First-principles data

Within r2SCAN, anhydrous beryllium sulfate (BeSO4) (space group I-4, No. 82) (uniaxial [110] strain of -3%) is found to have a volume of 11.3 Å³ per atom. In the lab, unstrained BeSO4 (I-4) shows a volume of 11.59 Å³/atom (diffraction). Within LAK, ZrTiSr2O6 (space group P4/mmm, No. 123) (remark: doubtful: it includes the strain energy of another functional's geometry) is found to have a formation energy of -3.53 eV per atom. Within PET-MAD-S 1.6 (machine-learned potential), TiZrO4 (space group P-4m2) (at 4 GPa) is found to have a volume of 10.4 Å³ per atom. Within PBE, TiNbVN3 (space group Imm2) (-1.5% uniaxial strain along [100]) is found to have a lattice constant a of 2.960 Å, a lattice constant b of 4.292 Å, a lattice constant c of 9.173 Å, a density of 6.662 g/cm³, a mean distance to the nearest neighbour of 2.093 Å and a shortest distance from Nb to its first shell of neighbours of 2.147 Å. Within PBEsol, AgRbI2 (space group P-3m1, No. 164) (at 1 GPa) is found to have a volume of 34.1 Å³ per atom. CdCsClI2 (space group Pmmm, No. 47) ((010)-plane biaxial strain: +1%) was studied in HSE06@PBE, where its calculated band gap equals 2.52 eV. PbFe4Si3 (space group R3, No. 146) was studied in PET-OMat-S (machine-learned potential) (remark: without LO-TO splitting), where its highest zone-center phonon equals 404 cm⁻¹. AlFeBi2O6 (space group R3, No. 146) was studied in LAK (remark: not the ground state), where its magnetic moment equals 0.50 μB per atom. ordered ReS0.75Se1.25 (space group Cm, No. 8) was studied in PBE+D3(BJ), where its density equals 9.081 g/cm³, its mean distance to the nearest neighbour equals 2.438 Å, its lattice constant a equals 25.67 Å, its lattice constant b equals 3.086 Å, its lattice constant c equals 5.858 Å and its β of the conventional cell equals 103.1 °. A sheet of FeScO2Cl2 was studied in HSEsol (remark: not the ground state), where its largest spin moment on one atom equals 4.188 μB. Within vdW-DF-C09, ordered Sc0.6In0.4N (space group R-3m, No. 166) (uniaxial [0001] strain of +1%) is found to have a hole mass (harmonic mean over directions) of 0.414 m_e. Within PET-MAD-S 1.6+D3(BJ) (machine-learned potential), In4TeSe2S (space group P3m1, No. 156) (remark: without LO-TO splitting) is found to have a highest zone-center phonon of 263 cm⁻¹. NiGe (space group F-43m) was studied in LDA, where its density of states within about 0.2 eV of the Fermi level equals 0.494 states/eV per atom, its mean Fermi velocity equals 8.259 10⁵ m/s and its energy relative to the Pnma structure equals 689.9 meV/atom. AlY2InN4 (space group P3m1, No. 156) was studied in rSCAN, where its calculated smallest direct gap equals 1.521 eV. titanium(IV) oxide (TiO2) (space group P42/nmc, No. 137) was studied in r2SCAN, where its calculated band gap equals 2.94 eV. Experimentally, TiO2 (anatase, I41/amd) has a band gap of 3.2 eV (bulk value). Within PBE, MoCoB (space group Pnma) (-1% biaxial strain in the (010) plane) is found to have a volume of 10.1 Å³ per atom. When unstrained MoCoB (Pnma) is measured, the volume is 10.39 Å³/atom (diffraction). ZrHf4Pb5O15 (space group Cmm2, No. 35) was studied in PBE, where its hole mass (harmonic mean over directions) equals 0.621 m_e. Within PBEsol, TiFeBiPbO6 (space group Imm2, No. 44) ((001)-plane biaxial strain: +2%) is found to have a volume of 13.2 Å³ per atom. Within MACE-MPA-0 (machine-learned potential), CaAl2ZrO6 (space group P4/mmm) is found to have a shear modulus (Hill average) of 128.6 GPa, a Young's modulus (Hill average) of 314.5 GPa, an elastic constant C11 of 344.4 GPa, an elastic constant C12 of 117.4 GPa, an elastic constant C13 of 104.6 GPa and an elastic constant C33 of 357.4 GPa. Within PBEsol, Ni3Pd3FeMn (space group Amm2, No. 38) is found to have a volume of 12.5 Å³ per atom. Within PET-OMAD-S (machine-learned potential), hcp Re (space group P63/mmc) (+1.5% biaxial strain in the (0001) plane, other dimensions held) (remark: without LO-TO splitting) is found to have a highest zone-center phonon of 139 cm⁻¹. Ge2Sb2S5 (space group Cm, No. 8) was studied in r2SCAN, where its formation energy equals -0.20 eV per atom. Co3Rh3SrAs4 (space group P-6m2, No. 187) was studied in PBE, where its formation energy equals -0.43 eV per atom. Within r2SCAN, CsCl-type thallium monobromide (space group Pm-3m, No. 221) is found to have a volume of 31.9 Å³ per atom. Experiment gives it a volume of 31.52 Å³/atom (diffraction). IrCoRuSi6 (space group P3m1, No. 156) was studied in PBEsol, where its density of states within about 0.2 eV of the Fermi level equals 0.377 states/eV per atom. platinum digermanide (PtGe2) (space group Pnnm, No. 58) was studied in PBE, where its lattice constant a equals 5.830 Å, its lattice constant b equals 6.281 Å, its lattice constant c equals 2.980 Å, its density equals 10.36 g/cm³, its mean distance to the nearest neighbour equals 2.532 Å and its shortest distance from Pt to its first shell of neighbours equals 2.532 Å. In experiments on it, a = 5.779, b = 6.197, c = 2.914 Å (diffraction, on the paper's own axes). A 2D sheet of In6Se5S was studied in PBE, where its lattice constant a equals 4.042 Å, its lattice constant b equals 20.99 Å, its mean distance to the nearest neighbour equals 2.643 Å and its height between the outermost atoms equals 5.426 Å. AlInCu2O4 (space group P-3m1, No. 164) was studied in PBE (remark: doubtful), where its elastic constant C12 equals 91.61 GPa and its hole mass (harmonic mean over directions) equals 3.432 m_e. carbon (C) (space group Fd-3m, No. 227) was studied in r2SCAN+rVV10, where its energy relative to the P63/mmc structure equals 67.46 meV/atom. InAl3Sb4 (space group Pmm2) was studied in HSE06@PBE, where its calculated band gap equals 1.39 eV. ZrAl2PbO6 (space group P4/mmm, No. 123) was studied in r2SCAN, where its electron effective mass equals 0.75 electron masses. Within PBE, cubic PbTiO3 (space group Pm-3m) is found to have a calculated band gap of 1.66 eV.